Calculated properties

* Zr3Si2B4 (Immm): PBE density 5.35 g/cm³, cohesive energy 6.56 eV/atom, states at Fermi level 0.29 per eV per atom
* GdCu3S3 (R-3): r2SCAN density 5.95 g/cm³, energy above competing phases 2 meV/atom, cohesive energy 4.51 eV/atom [experimental value: GdCu3S3 (monoclinic): density 5.86 g/cm³ (pycnometric)]
* tetragonal Fe2LuP2 (I4/mmm): PBE theoretical band gap 0.00 eV
* CaBi2S4 (R-3m): HSE06+D3 magnetic moment 0.00 μB/atom
* rhombohedral AlU5C3 (R-3m): r2SCAN density 15.24 g/cm³, energy above competing phases 43 meV/atom, cohesive energy 6.20 eV/atom, states at Fermi level 1.50 per eV per atom
* trigonal NiCo2Si6 (P-3m1): PBE volume 12.9 Å³/atom
* monoclinic CoSO4·H2O (C2/c): r²SCAN+rVV10 density 3.34 g/cm³, energy above competing phases -24 meV/atom, cohesive energy 4.36 eV/atom [experimental value: density 3.08 g/cm³ (monoclinic, 298 K)]
* rhombohedral VNiNaF6 (R3): r²SCAN+U density 3.62 g/cm³, energy above competing phases 40 meV/atom
* tetragonal PdCaF4 (I4/mcm): r2SCAN volume 13.4 Å³/atom
* rhombohedral MgCaO2 (R-3m): r²SCAN+rVV10 density 3.51 g/cm³, energy above competing phases 92 meV/atom, cohesive energy 5.49 eV/atom
* tetragonal Be2NaN2 (I4/mcm): r2SCAN density 2.19 g/cm³, energy above competing phases 297 meV/atom, cohesive energy 4.22 eV/atom, states at Fermi level 0.25 per eV per atom
* cubic Ga4W (Im-3m): r2SCAN density 7.70 g/cm³, energy above competing phases -91 meV/atom, cohesive energy 3.96 eV/atom, states at Fermi level 0.04 per eV per atom
* monoclinic CrMnF5 (C2/c): PBE magnetic moment 0.00 μB/atom
* Cu(OH)F (P21/c): HSE06 theoretical band gap 4.26 eV
* orthorhombic AuPO3 (Ima2): HSE06 theoretical band gap 3.48 eV
* NaHg (Cmcm): r2SCAN volume 25.1 Å³/atom [experimental value: volume 25.26 Å³/atom (diffraction)]
* tetragonal Mn2BeCs2S4 (P4_2/nnm): r²SCAN+rVV10 formation energy -1.31 eV/atom
* Re3S2I2Br3 (I4): PBE magnetic moment 0.00 μB/atom
* tetragonal ordered BeSe0.5S0.5 (P-4m2): r2SCAN formation energy -1.06 eV/atom
* trigonal TaTi2 (P-3m1): PBE bulk modulus 135 GPa
* orthorhombic FeMn3CsAs3 (Pmm2): r²SCAN+rVV10 formation energy -0.48 eV/atom
* orthorhombic Mn2LaSiC (Cmcm): r2SCAN largest atomic moment 2.59 μB, magnetisation 0.00 T, size of the spin polarisation at Fermi level 0.0 %, lead of parallel spins over the best other order -111 meV per magnetic atom
* orthorhombic RbGeBr3 (P2_12_12_1): HSE06 theoretical band gap 3.71 eV [experimental value: RbGeBr3 (perovskite): band gap 2.74 eV]
* trigonal Cd6Y2O9 (P-31m): r2SCAN formation energy -1.95 eV/atom